First-principles data

compound; space group; case; theory; result; lab value
CdHgSTe; P3m1; -1.5% (0001) biaxial strain; DFT-PBEsol; "lattice parameter along the a axis 4.308 Å; c-axis lattice parameter 7.259 Å; density 6.727 g cm⁻³; average nearest-neighbour interatomic distance 2.594 Å; min. S–1NN distance 2.509 Å; distance from sulfur to the furthest atom in its first coordination sphere 2.605 Å"; -
ordered Zr₀.₇₅Ti₀.₂₅O₂; I4̄2m; +2% (110) biaxial strain; DFT-PBEsol; "lattice parameter along the a axis 5.012 Å; c-axis lattice parameter 10.59 Å; density 5.618 g cm⁻³; average nearest-neighbour interatomic distance 1.975 Å; min. O–1NN distance 1.838 Å; distance from oxygen to the furthest atom in its first coordination sphere 2.263 Å"; -
Sr2Pb2O3S; Fmm2; -1.6% biaxial strain in the (001) plane; rev-vdW-DF2; "lattice parameter along the a axis 7.565 Å; lattice constant b 10.33 Å; c-axis lattice parameter 8.626 Å; density 6.596 g cm⁻³; average nearest-neighbour interatomic distance 2.437 Å; min. S–1NN distance 2.833 Å"; -
InGaZnO₄; R3m; -1% (0001) biaxial strain; DFT-PBE; "lattice parameter along the a axis 3.327 Å; c-axis lattice parameter 26.39 Å; density 6.181 g cm⁻³; average nearest-neighbour interatomic distance 2.007 Å; min. In–1NN distance 2.211 Å; distance from indium to the furthest atom in its first coordination sphere 2.212 Å"; InGaZnO4 (amorphous): density 5.9 g/cm³ (film, X-ray reflectivity)
KSrVO₄; Pnma; +3% (100) biaxial strain; DFT-PBE; "lattice parameter along the a axis 7.420 Å; lattice constant b 6.107 Å; c-axis lattice parameter 10.38 Å; density 3.412 g cm⁻³; average nearest-neighbour interatomic distance 1.970 Å; min. Sr–1NN distance 2.618 Å"; KSrVO4 (Pnma): a = 7.4, b = 5.812, c = 9.961 Å (diffraction, on the paper's own axes)
HfMn₆SiP₃; P6̄m2; -; DFT-PBE; "lattice parameter along the a axis 6.857 Å; c-axis lattice parameter 3.348 Å"; -
In₆Se₅S; -; isolated sheet; DFT-PBE; "lattice parameter along the a axis 4.042 Å; lattice constant b 20.99 Å; average nearest-neighbour interatomic distance 2.643 Å; thickness between the outermost atoms 5.426 Å"; -
AuO2F6; P-1; +3% biaxial strain in the (001) plane; r²SCAN+D3(BJ); "lattice parameter along the a axis 4.860 Å; lattice constant b 5.111 Å; c-axis lattice parameter 4.943 Å; density 4.916 g cm⁻³; average nearest-neighbour interatomic distance 1.752 Å; min. F–1NN distance 1.918 Å"; AuO2F6 (P-1): a = 4.933, b = 4.973, c = 5.006 Å (diffraction, on the paper's own axes)
Ge9Si5; R3m; -0.8% biaxial strain in the (0001) plane; DFT-PBEsol; "lattice parameter along the a axis 3.913 Å; c-axis lattice parameter 67.77 Å; density 4.403 g cm⁻³; average nearest-neighbour interatomic distance 2.394 Å; min. Si–1NN distance 2.342 Å; distance from silicon to the furthest atom in its first coordination sphere 2.401 Å"; -
InGaNAs; P3m1; uniaxial strain ∥ [0001]: +1.2%; DFT-PBEsol; "lattice parameter along the a axis 3.741 Å; c-axis lattice parameter 6.262 Å; density 5.984 g cm⁻³; average nearest-neighbour interatomic distance 2.135 Å; min. N–1NN distance 1.951 Å; distance from nitrogen to the furthest atom in its first coordination sphere 1.951 Å"; -
Sn₂Si₃C₄Ge; P3m1; -; rev-vdW-DF2; "lattice parameter along the a axis 3.168 Å; c-axis lattice parameter 16.80 Å; density 5.030 g cm⁻³; average nearest-neighbour interatomic distance 2.042 Å; min. Si–1NN distance 1.857 Å; distance from silicon to the furthest atom in its first coordination sphere 1.929 Å"; -
KPt₂S₃; R3̄m; -; DFT (r2SCAN); "lattice parameter along the a axis 7.089 Å; c-axis lattice parameter 19.19 Å; density 6.269 g cm⁻³; average nearest-neighbour interatomic distance 2.505 Å"; "a = 7.01, c = 19.14 Å (diffraction); KPt2S3 (phase not stated): density 6.44 g/cm³ (288 K)"